Computed values

Formula  Symmetry  System  Theory  Remark  Result  lab value
MgYNS  P4/mmm, tetragonal  -  DFT (LDA)  -  volume 16 Å³/atom  -
La2AsTe  R-3m  +0.5% biaxial strain in the (11-20) plane  PET-OMat-S (machine-learned potential)  -  lowest optical phonon at the zone centre (negative if imaginary) 92.93 cm⁻¹  -
ordered Ta0.5Nb0.5MoC  P3m1, trigonal  -  PBEsol+DMFT  -  largest lasting moment of a d shell in the paramagnet 0.047 μB; largest instantaneous moment of a d shell 1.749 μB; mass enhancement of the quasiparticles 1.074  -
SnSi4C  Cm, monoclinic  -  r2SCAN+SOC  -  density of states within about 0.4 eV of the Fermi level 0.181 states/eV per atom  -
Ca4N2HI  R-3m  -  DFT-r2SCAN  -  mean electron mass 0.77 m_e  -
K5CuO4  C2/m, monoclinic  -  PBEsol+U+D3(BJ)  -  calculated smallest direct gap 0.946 eV  -
ordered Ga0.75Al0.25N  I-42m, tetragonal  -3% uniaxial strain parallel to [001]  PBEsol on HSE06 bands + spin-orbit coupling  doubtful  hole mobility at 300 K (mean over directions) 80.47 cm²/(V s); hole mobility at 300 K (along the stress) 105.0 cm²/(V s); hole mobility at 300 K (across the stress, on average) 68.21 cm²/(V s)  -
HfTiVN3  Imm2  -  DFT-r2SCAN  -  calculated band gap 0.0 eV  -
Ag2HgGeS3Se  Cm  -  PET-OMat-S+D3(BJ) (machine-learned potential)  -  lowest optical phonon at the zone centre (negative if imaginary) 14.38 cm⁻¹  -
ordered GaAs0.2Sb0.8  R3m, rhombohedral  -  PBEsol+D3(BJ)  doubtful: it includes the strain energy of another functional's geometry  energy of formation -0.1 eV/atom  -
MgIrGa  I4mm, tetragonal  +1% isotropic strain within the (001) plane  DFT-PBEsol  -  lowest optical phonon at the zone centre (negative if imaginary) 162.2 cm⁻¹  -
alpha-elemental tin  Fd-3m, cubic  -  TPSS  -  calculated band gap 0.0 eV  band gap 0.0 eV (α (gray tin), zero-gap)
SrGaN  P4/nmm, tetragonal  -3% uniaxial strain parallel to [100]  DFT-HSE06  -  density of states within about 0.2 eV of the Fermi level 0.150 states/eV per atom; energy relative to the unstrained cell 5.875 meV/atom; uniaxial stress, positive in tension -3.414 GPa  -
HgZn2S2Te  P3m1, trigonal  -  Stillinger-Weber (force field)  -  shear modulus (Hill average) 31.99 GPa; Young's modulus (Hill average) 85.32 GPa; elastic constant C11 147.5 GPa; elastic constant C12 72.74 GPa; elastic constant C13 54.64 GPa; elastic constant C33 118.3 GPa  -
MnIn  P6/mmm, hexagonal  -  DFT-PBEsol  -  density of states within about 0.2 eV of the Fermi level 1.046 states/eV per atom; spin polarisation near the Fermi level -51.23 %; largest spin moment on one atom 2.851 μB  -
RuRh2Pt  I-4m2, tetragonal  -  RPA@PBEsol  doubtful: it includes the strain energy of another functional's geometry  energy of formation 0.0 eV/atom  -
SnO2 (tin(IV) oxide)  P1, triclinic  -  DSH  -  calculated band gap 6.7 eV  SnO2 (tetragonal): band gap 3.6 eV (bulk value)
GeSi3  P2/m  -1% biaxial strain in the (010) plane  optB88-vdW  without LO-TO splitting  top optical phonon 498 cm-1  Si0.75Ge0.25 (diamond-type random alloy, Fd-3m): highest zone-centre phonon 502 cm⁻¹ (film, 300 K, Raman scattering)
Na2SnCl5F  Cm, monoclinic  -  SevenNet-0 (machine-learned potential)  doubtful: the cell and its end members may not have kept one structure  energy of mixing from Na2SnF6 and Na2SnCl6 in the P-31m structure 13.53 meV/atom  -
NaRhF6  R-3, rhombohedral  -2.4% isotropic strain within the (0001) plane  DFT (LDA)  -  calculated band gap 0.0 eV  -
Co7Al  Fm-3m, cubic  -1.5% uniaxial strain parallel to [001]  PET-OMat-S (machine-learned potential)  without LO-TO splitting  top optical phonon 369 cm-1  -
In2CF2  P-3m1  -  rMGGAC  -  calculated band gap 0.0 eV  -
Al2Se3 (dialuminum triselenide)  R-3, rhombohedral  -  DFT-HSE06  -  calculated band gap 2.0 eV  Al2Se3 (defect wurtzite, P63mc): band gap 3.1 eV (300 K)
FeSi-type ruthenium monosilicide  -  -0.5% uniaxial strain parallel to [110]  PET-MAD-S 1.6 (machine-learned potential)  -  lowest optical phonon at the zone centre (negative if imaginary) 135.6 cm⁻¹  -